Calculated properties

Stillinger-Weber (force field) run on CdS3Zn2 (1 0 0) (space group I-4m2), 7.9 Å film finished: surface energy σ = 1.08 J/m^2
rev-vdW-DF2 run on Sb2Sn2Te5 (space group R3m), Mg substitutional on Sb (site 1 of 2), 25% Mg finished: theoretical E_LUMO − E_HOMO = 0.000 eV
PET-OMat-S (machine-learned potential) run on CoFeNi5Pt (space group Immm) finished: Hill shear modulus = 93.33 GPa, Hill Young's modulus EH = 241.6 GPa, highest Gamma-point phonon wavenumber of the calculated cell = 283.4 1/cm, formation energy referenced to the Fm-3m phases of PtFeNi6 and PtFeCo6 = 1.433 meV per atom
DFT-PBE run on Au2Br3Cl3Cs2 (1 1 0) (space group Fmm2), 8.0 Å film (remark: doubtful: the k-mesh, or the interpolation on it, may be too coarse) finished: IP = 6.48 eV
DFT (r2SCAN) run on C4Ti7W (space group R3m) finished: a = 6.050 Å, length of lattice vector c = 14.78 Å
DFT-PBEsol run on FeSb2 (space group Pnnm), (001) surface, 4.7 Å film (remark: doubtful) finished: surface energy σ = 1.12 J/m^2
SevenNet-l3i5 (machine-learned potential) run on tetragonal SiS2 (space group I-42d), (110) surface, 6.0 Å film finished: surface energy σ = 0.50 J/m^2
DFT (LDA) run on CdPbTe2 (space group R-3m), In substitutional on Pb, 1 in 7 finished: average DOS within approximately ±0.4 eV of the Fermi level = 0.192 states/eV per atom
DFT (r2SCAN) run on Sb4SeTe5 (0 1 0) (space group Cm), 4.2 Å film finished: electron affinity χ = 3.50 eV
HSE06@PBE run on strontium fluoride (0 1 0) (space group Pnma), 7.5 Å film finished: IP = 9.06 eV [expt.: SrF2 (Fm-3m): ionisation energy = 10.96 eV (printed as work function, Fermi energy plus half the gap)]
HSE06@PBE run on WMoSe4 (space group Pmma), sheet, 3 layers finished: theoretical band gap Eg = 1.42 eV [expt.: Mo0.5W0.5Se2 (monolayer, P63/mmc): optical gap = 1.65 eV (monolayer, 12 K, photoluminescence)]
HSE06@PBE run on 3R-MoTe2 (space group R3m), sheet, 2 layers finished: theoretical band gap Eg = 1.47 eV [expt.: MoTe2 (phase not stated): optical gap = 1.1 eV (monolayer, direct gap)]
HSE06@PBE run on α-PtO2 (space group P-3m1), sheet, 2 layers finished: theoretical minimum direct band gap = 3.595 eV
optB88-vdW run on GeO4Si (0 1 0) (space group Cmmm), 9.2 Å film (remark: doubtful: it includes the strain energy of another functional's geometry) finished: surface energy σ = 1.45 J/m^2
DFT (r2SCAN) run on ZnGeAs2 (space group R3m) finished: average DOS within approximately ±0.4 eV of the Fermi level = 0.139 states/eV per atom
DFT (LDA) run on trititanium pentoxide, (001)-cut slab, about 10 Å thick finished: average DOS within approximately ±0.2 eV of the Fermi level = 0.480 states/eV per atom, maximum spin magnetic moment on a single atom = 0.000 μB